Computed values

crystal, symmetry, method, result, measured
V3O4, "C2/c, No. 15", r²SCAN+U, calculated minimum vertical gap between the valence and conduction bands 0.38 eV, -
TiMoO4F2, "Pc, No. 7", HSE06, calculated minimum vertical gap between the valence and conduction bands 3.33 eV, -
K2AuBi, "Cmcm, No. 63", HSE06, calculated minimum vertical gap between the valence and conduction bands 1.58 eV; calculated E_gap with SO coupling 1.35 eV, -
TiSnWO7, "P2_1/c, No. 14", r²SCAN+rVV10, calculated minimum vertical gap between the valence and conduction bands 2.81 eV, -
Li3YCo2Zr2N6, Cm, HSE06, calculated minimum vertical gap between the valence and conduction bands 1.75 eV, -
MgVO2, "Fd-3m, No. 227", HSE06, calculated minimum vertical gap between the valence and conduction bands 3.12 eV, -
As2TeSeS, "P2_1/c, No. 14", HSE06, calculated minimum vertical gap between the valence and conduction bands 1.66 eV; calculated E_gap with SO coupling 1.37 eV, -
Bi2Sb2TeSe5, "P-1, No. 2", HSE06, calculated minimum vertical gap between the valence and conduction bands 0.71 eV, -
CoSbO4, "P2/c, No. 13", r²SCAN+U, calculated minimum vertical gap between the valence and conduction bands 1.94 eV, -
Ba2ThZr4N8, "I4/mmm, No. 139", HSE06, calculated minimum vertical gap between the valence and conduction bands 1.33 eV, -
V2O5, Cm, HSE06, calculated minimum vertical gap between the valence and conduction bands 1.94 eV, "V2O5 (Pmmn): smallest direct gap = 2.3 eV (powder, diffuse reflectance)"
NaCrTe2, "P6_3mc, No. 186", HSE06, calculated minimum vertical gap between the valence and conduction bands 1.26 eV, -
LiMgSc5V2N8, "P3m1, No. 156", r2SCAN, calculated minimum vertical gap between the valence and conduction bands 0.55 eV, -
orthorhombic PbCrO4, -, HSE06, calculated minimum vertical gap between the valence and conduction bands 2.96 eV, PbCrO4 (P21/c): band gap = 2.3 eV
ScSnNbO6, Pbca, r2SCAN, calculated minimum vertical gap between the valence and conduction bands 3.06 eV, -
CuTiO2(SeO3), "P2_1/c, No. 14", r²SCAN+rVV10, calculated minimum vertical gap between the valence and conduction bands 1.37 eV, -
Cm2ZrO5, C2/c, HSE06, calculated minimum vertical gap between the valence and conduction bands 4.01 eV; calculated E_gap with SO coupling 3.65 eV, -
Zn2Ge4(NH3)4(CH3)4SeS7, "P1, No. 1", HSE06, calculated minimum vertical gap between the valence and conduction bands 3.65 eV; density 1.62 g cm⁻³, -
palmierite-type Sr3V2O8, -, HSE06, calculated minimum vertical gap between the valence and conduction bands 5.48 eV, "band gap = 3.45 eV (powder, 295 K, UV-visible diffuse reflectance)"
SbBr4Cl5, P-1, optB86b-vdW, calculated minimum vertical gap between the valence and conduction bands 1.13 eV, -
BaInReO6, P-31c, r²SCANh, calculated minimum vertical gap between the valence and conduction bands 2.77 eV; density 6.23 g cm⁻³, -
chalcopyrite LiGaTe2, "I-42d, No. 122", HSE06, calculated minimum vertical gap between the valence and conduction bands 2.58 eV; calculated E_gap with SO coupling 2.22 eV; density 4.58 g cm⁻³; decomposition energy (negative if stable) -36 meV per atom, "band gap = 2.31 eV (chalcopyrite), band gap = 2.41 eV"
Ca5As8, "C2/m, No. 12", HSE06, calculated minimum vertical gap between the valence and conduction bands 1.45 eV, -
YVO4, "P4/nbm, No. 125", HSE06, calculated minimum vertical gap between the valence and conduction bands 3.76 eV, YVO4 (I41/amd): band gap = 3.7 eV (host lattice of activated phosphor)
GaGe2As, R3m, HSE06, calculated minimum vertical gap between the valence and conduction bands 0.89 eV, -
Mg2AsBr, "I-42d, No. 122", HSE06, calculated minimum vertical gap between the valence and conduction bands 2.45 eV, -
Li2Pd(OH)6, "P-3, No. 147", HSE06, calculated minimum vertical gap between the valence and conduction bands 3.92 eV, -
Ba6MgF14, "R-3, No. 148", HSE06, calculated minimum vertical gap between the valence and conduction bands 8.44 eV, -
ZnGa2SiS6, "C2, No. 5", r²SCAN+rVV10, calculated minimum vertical gap between the valence and conduction bands 2.78 eV, -
Hf2WO7, "P4/nmm, No. 129", r²SCAN+rVV10, calculated minimum vertical gap between the valence and conduction bands 1.61 eV, -
Sn3VO5, "P2_1/c, No. 14", r²SCAN+U+rVV10, calculated minimum vertical gap between the valence and conduction bands 0.95 eV, -
Li3PO4, I-42m, HSE06, calculated minimum vertical gap between the valence and conduction bands 8.59 eV, "Li3PO4 (γ, Pnma): band gap = 8.0 eV (single crystal)"